PBEsol gives ScFeNiGe2 (space group I-4m2) a mean atomic volume of 14.5 Å^3/atom.
PBEsol predicts that NiIrZr₂Ge₄ (space group Pm) (+1.5% axial strain in the [001] direction) has a mean atomic volume of 16.9 Å^3/atom.
rigid-ion Morse (force field) gives NiBa₃O₄ (space group R-3c) (+2% axial strain in the [0001] direction) a mean atomic volume of 19.2 Å^3/atom.
EAM (force field) predicts that Ti₂PdCu (space group Pm) has a mean atomic volume of 15.8 Å^3/atom.
PET-OMat-S (machine-learned potential) gives Mo₆AlNb (space group P4/mmm) a mean atomic volume of 15.9 Å^3/atom.
rVV10 gives Al₃Zr₂ (space group Fdd2) a mean atomic volume of 18.8 Å^3/atom.
MACE-MPA-0 (machine-learned potential) predicts that CuLu₃O₆ (space group P-1) (-3% axial strain in the [010] direction) has a mean atomic volume of 12.2 Å^3/atom.
PET-OMAD-S (machine-learned potential) gives Rb₂TeCl₄Br₂ (space group I4/mmm) a mean atomic volume of 31.3 Å^3/atom.
HISS+SOC predicts that Zn₄RuLa (space group F-43m) has a mean atomic volume of 16.9 Å^3/atom.
r²SCAN predicts that Ni₃MnFe (space group Cmcm) has a mean atomic volume of 11.6 Å^3/atom.
SevenNet-l3i5 (machine-learned potential) predicts that Ti (space group Fd-3m) has a mean atomic volume of 17.7 Å^3/atom. Experiment gives Ti (P63/mmc) a volume of 17.66 Å³/atom (diffraction).
PBEsol gives Ni₅TiAs (space group P4/mmm) a mean atomic volume of 12.1 Å^3/atom.
PET-MAD-S 1.6 (machine-learned potential) predicts that PbPtBa (space group P2₁3) has a mean atomic volume of 32.4 Å^3/atom.
PET-OMAD-S (machine-learned potential) predicts that SnAg₃Pt₄ (space group I4/mmm) (under biaxial strain of +2.4% in the (110) plane) has a mean atomic volume of 16.4 Å^3/atom.
HSE06 gives TaW6Cu (space group P4/mmm) a mean atomic volume of 15.7 Å^3/atom.
PET-OMAD-S (machine-learned potential) predicts that V₂ZnSe₄ (space group C2/m) (under biaxial strain of +0.5% in the (001) plane) has a mean atomic volume of 17.9 Å^3/atom.
r²SCAN gives Pt₅Pd (space group C2/m) (-2.25% axial strain in the [010] direction) a mean atomic volume of 15.2 Å^3/atom.
MACE-MPA-0+D3(BJ) (machine-learned potential) predicts that TlLiO (space group P6₃mc) has a mean atomic volume of 16.2 Å^3/atom.
GFN1-xTB (tight binding) predicts that CuAu-ordered In₀.₅Ga₀.₅P (space group P-4m2) has a mean atomic volume of 24.1 Å^3/atom.
HSE06 predicts that Be₄MgSSe₄ (space group R3m) has a mean atomic volume of 18.1 Å^3/atom.
r²SCAN+SOC gives V2Re7 (space group P-3m1) (-1.6% biaxial strain in the (0001) plane) a mean atomic volume of 14.1 Å^3/atom.
PBEsol predicts that ordered AlP₀.₂As₀.₈ (space group R-3m) has a mean atomic volume of 17.7 Å^3/atom.
rVV10 gives C20H19NO4 (space group P-1) a mean atomic volume of 9.3 Å^3/atom. Measurements on C20H19NO4 (P-1) find a volume of 9.79 Å³/atom (173 K, diffraction).
PBEsol+U gives ordered Cd₀.₂₅Zn₀.₇₅O (space group R-3m) a mean atomic volume of 10.5 Å^3/atom.